First-principles data

formula, space group, system, expt., method, remark, result
O6 Si2 Ti1, "C222, #21", -, -, PBEsol, -, volume 16 Å³ per atom
ordered NbSe0.75S1.25, "P3m1, #156", -, -, HISS, doubtful: it includes the strain energy of another functional's geometry, energy relative to the Cm order with 58% unlike pairs 3.531 meV/atom
O11 Sr1 Ta4, "P6322, #182", at 4 gigapascals, -, HSE06, -, calculated smallest direct gap 5.270 eV
Ag1 Cs1 Pd1 Se2, "Imm2, #44", at the lattice parameters of CsKPdSe2, -, HSE06, -, calculated band gap 0.7 eV
Zr5Zn4Al, P4/mmm, -, -, WC, doubtful: it relaxed to a cell whose proportions differ from the given one's by over 8%, volume 18 Å³ per atom
Pt2 Pu1, "Fd-3m, #227", -, volume 18.53 Å³/atom (diffraction), r²SCAN, -, volume 19 Å³ per atom
A15 Ti3Ir, -, -1% strain applied along the [001] axis, -, r2SCAN+SOC, -, "density of states within about 0.2 eV of the Fermi level 1.240 states/eV per atom; energy relative to the unstrained cell 0.094 meV/atom; uniaxial stress, positive in tension -0.272 GPa"
Pt6 Ti1 Y1, "P4/mmm, #123", -, -, HSE06, -, formation energy -1.1 eV per atom
C1 Cr2 Mo1, "Cmcm, #63", -0.75% strain applied along the [100] axis, -, PET-OMat-S (machine-learned potential), -, volume 11 Å³ per atom
Ir1 Rh8 Ru1 V2, "C2/m, #12", -, -, r2SCAN+SOC, -, calculated band gap 0.0 eV
C1 Mo2 Zn1, "R-3m, #166", -, -, r²SCAN, -, density of states within about 0.2 eV of the Fermi level 0.688 states/eV per atom; mean Fermi velocity 3.894 10⁵ m/s; shear modulus (Hill average) 79.12 GPa; Young's modulus (Hill average) 207.7 GPa; elastic constant C11 331.7 GPa; elastic constant C12 76.11 GPa
Co2 Fe2 Ni2 Pd1, "Pm, #6", "Pm ordered phase, 42% dissimilar pairs", -, HSEsol, -, calculated band gap 0.0 eV